Al2O3 (R-3), (11-20) surface, 7.2 Å film by DFT-LDA -> VBM depth below vacuum 7.6 eV
rock-salt SnSe, (001) facet, 14.9 Å thick film by DFT-LDA -> VBM depth below vacuum 4.3 eV; vs lab value: SnSe (orthorhombic (GeS-type, Pnma)): ionisation energy = 4.92 eV ((100) face, XPS secondary cut-off)
Ge2BiSbTe5 (Cm, No. 8), (010) facet, 6.1 Å thick film by GGA-PBE -> VBM depth below vacuum 4.5 eV
TiWO5 (Pmn21), (100) surface, 3.8 Å film by GGA-PBE -> VBM depth below vacuum 7.0 eV
ferroelectric orthorhombic HfO2, (100) facet, 10.6 Å thick film by DFT-LDA -> VBM depth below vacuum 7.3 eV
3C-SiC, (110) facet, H-passivated thin film, t = 20.0 Å by GGA-PBEsol -> VBM depth below vacuum 5.0 eV
In2TeSe, sheet by GGA-PBE (remark: doubtful) -> VBM depth below vacuum 5.6 eV
InSbSeTe2 (R3m, No. 160), freestanding sheet, 1 ML by PBE+D3(BJ) (remark: doubtful) -> VBM depth below vacuum 5.4 eV
Ti2S3Se (Cm), sheet, 2 layers by r²SCAN (remark: doubtful) -> VBM depth below vacuum 6.4 eV
MgCd3Se2Te2 (P3m1), (11-20) surface, 4.5 Å film by GGA-PBEsol -> VBM depth below vacuum 5.8 eV
Ga2AlNP2 (Imm2, No. 44), (100) facet, 7.3 Å thick film by GGA-PBE -> VBM depth below vacuum 5.1 eV
orthorhombic GeSe, freestanding sheet, 2 layers thick by rev-vdW-DF2 -> VBM depth below vacuum 4.7 eV; vs lab value: GeSe (orthorhombic (GeS-type, Pnma)): ionisation energy = 5.47 eV (photoemission)
BiSbSeTe2 (R3m, No. 160), freestanding sheet, 2 layers thick by revPBE+D3(BJ) (remark: doubtful) -> VBM depth below vacuum 5.0 eV
rutile TiO2, (110) facet, 12.9 Å thick film by GGA-PBEsol -> VBM depth below vacuum 7.4 eV; vs lab value: ionisation energy = 8 eV ((110) face)
zirconium tin selenide ZrSnSe4, V_Sn[0] in a sheet, periodic cell with 36 atoms by HSE -> VBM depth below vacuum 6.5 eV
Ge2Si (C2/m, No. 12), (100) facet, H-passivated thin film, t = 17.8 Å by GGA-PBEsol -> VBM depth below vacuum 4.3 eV
InGaN2 (Cm), (010) surface, 15.1 Å film by GGA-PBEsol -> VBM depth below vacuum 5.5 eV
indium telluride InTe (R3m, No. 160), freestanding sheet, 2 layers thick by PBE+D3(BJ) -> VBM depth below vacuum 5.0 eV
aluminum chloride AlCl3, Ge_Al in a sheet, 25% Ge-doped by LAK -> VBM depth below vacuum 6.5 eV
antifluorite Na2S, (111) facet, 7.5 Å thick film by LAK -> VBM depth below vacuum 4.3 eV
cadmium sulfide CdS (P6_3mc, No. 186), (10-10) facet, 10.9 Å thick film by GGA-PBE -> VBM depth below vacuum 5.8 eV; vs lab value: CdS (phase not stated): ionisation energy = 7.26 eV (photothreshold)
MgGeN2 (R-3m, No. 166), (11-20) facet, 8.9 Å thick film by HSE06@PBE -> VBM depth below vacuum 5.2 eV
CdBiO2Cl (P2_1/m, No. 11), freestanding sheet, 2 layers thick by HSE06@PBE -> VBM depth below vacuum 7.9 eV
LiGaTe2 (R3m), (11-20) surface, 8.7 Å film by GGA-PBEsol -> VBM depth below vacuum 5.3 eV